DFT results

[r²SCAN] orthorhombic B₂CeIr₂ [Fddd]: atomic volume = 15.1 Å^3/atom [measured: volume 15.02 Å³/atom (diffraction)]
[r2SCAN+rVV10] tetragonal B₂C₂La [P4/mbm]: atomic volume = 11.6 Å^3/atom [measured: volume 11.55 Å³/atom (diffraction)]
[r2SCAN+rVV10] rhombohedral FOSc [R-3m]: net magnetic moment μ = 0.00 μB/atom
[r²SCAN] cubic InPt₂Zr(111) surface [Fm-3m]: work function φ = 4.53 eV
[r2SCAN+rVV10] rock-salt SZr [Fm-3m]: enthalpy of formation = -1.61 eV per atom
[r2SCAN+rVV10] rhombohedral Cl₆K₂Sn [R-3]: enthalpy of formation = -1.79 eV per atom [measured: Cl6K2Sn (Fm-3m): formation enthalpy -1518 kJ/mol (single crystal, 298 K)]
[GGA-PBE] tetragonal P₂Rh₂Sr(001) surface [I4/mmm], a different cut: surface energy γ = 0.72 J/m²
[r2SCAN+rVV10] tetragonal NaRhSiSr [P4/nmm]: enthalpy of formation = -0.63 eV per atom